First-principles data

According to SOGGA, elpasolite Cl6Cs2NaTb has a highest spin moment of any atom of 5.784 Bohr magnetons.
According to r²SCAN, the IrLi4O4 (110) surface (I4/m) (10.1 Å slab) (remark: not the ground state; doubtful: two programs disagree under PBEsol) has a highest spin moment of any atom of 1.446 Bohr magnetons.
At the HSE06 level, the (010) surface of NbCo6Al5 (Cmmm) (6.1 Å film) (remark: doubtful) shows a highest spin moment of any atom of 1.472 Bohr magnetons.
According to HSE06, the Mn2O8Sn3 (100) surface (C2/m) (10.0 Å slab) has a highest spin moment of any atom of 4.358 Bohr magnetons.
According to GGA-PBEsol, the (11-20) surface of TlCrVI6 (P312) (14.2 Å film) has a highest spin moment of any atom of 3.471 Bohr magnetons.
At the GGA-PBEsol level, the Ag2BaS4V (010) surface (I222) (3.5 Å slab) shows a highest spin moment of any atom of 0.887 Bohr magnetons.
According to LDA, CuAsF5 (C2/c) (remark: not the ground state) has a highest spin moment of any atom of 0.000 Bohr magnetons.
According to PBEsol+SOC, the BaCrF8Sr2 (110) surface (P-1) (3.5 Å slab) has a highest spin moment of any atom of 3.622 Bohr magnetons and a max. abs. orbital moment on a single atom of 0.044 Bohr magnetons.
In experiments on Ca4IrO6 (R-3c), the ordered moment is 0.42 μB (for Ir, taking the moments' arrangement from a calculation, at 4 K, by neutron diffraction, on a powder). According to GGA-PBEsol, Ca4IrO6 (R-3c) has a highest spin moment of any atom of 0.479 Bohr magnetons.
At the GGA-PBEsol level, the (11-20) surface of TlCrOsO6 (P312) (7.6 Å film) shows a highest spin moment of any atom of 1.150 Bohr magnetons.
At the r²SCAN level, Mo substituting for Cu in delafossite LaCuO2 (R-3m) (1 in 8) (remark: doubtful: differences from other cells or methods may come from unequal k-meshes, smearings or other settings) shows a highest spin moment of any atom of 2.457 Bohr magnetons.
According to MGGAC, As2BaMnO8 (C2/m) (remark: not the ground state) has a highest spin moment of any atom of 2.789 Bohr magnetons.
According to LDA+U, a free-standing 2D crystal of Br6GeMn2 (C2/m) (1-layer) has a highest spin moment of any atom of 4.594 Bohr magnetons.
According to HSE06, the (11-20) surface of Ta3VN4 (P-6m2) (5.8 Å film) has a highest spin moment of any atom of 1.536 Bohr magnetons.
According to r²SCAN-L, Ba2CuO7Si2 (P-421m) has a highest spin moment of any atom of 0.653 Bohr magnetons.
At the HSE06 level, BaCoO5Ru (C2/c) (remark: doubtful) shows a highest spin moment of any atom of 2.947 Bohr magnetons.
According to GGA-PBEsol, the F6FrMnRb (110) surface (F-43m) (12.5 Å slab) has a highest spin moment of any atom of 2.485 Bohr magnetons.
At the HSE06 level, IrK2O4 (C2/m) (remark: doubtful: differences from other cells or methods may come from unequal k-meshes, smearings or other settings) shows a highest spin moment of any atom of 0.435 Bohr magnetons.
According to HSE06, a (100)-cut slab of CoIr2Ni (t ≈ 7 Å, outermost Co atoms replaced with Fe) has a highest spin moment of any atom of 3.541 Bohr magnetons.
According to LDA, a free-standing 2D crystal of MnS6Te2 (C2/m) (N = 2 layers) has a highest spin moment of any atom of 2.705 Bohr magnetons.
At the rVV10 level, a free-standing 2D crystal of Cr2MnO8 (P-3) (1-layer) shows a highest spin moment of any atom of 2.357 Bohr magnetons.
According to GGA-PBEsol, neutral O_{i} in F6Fr3Ir (Fm-3m) (30-atom supercell) (remark: doubtful: differences from other cells or methods may come from unequal k-meshes, smearings or other settings) has a highest spin moment of any atom of 0.942 Bohr magnetons.
At the HSE12s level, neutral V_{Mg} in MgMnPd6 (I4mm) (32-atom supercell) shows a highest spin moment of any atom of 4.587 Bohr magnetons.
At the BLYP level, F6SrVZn (P312) shows a highest spin moment of any atom of 2.718 Bohr magnetons.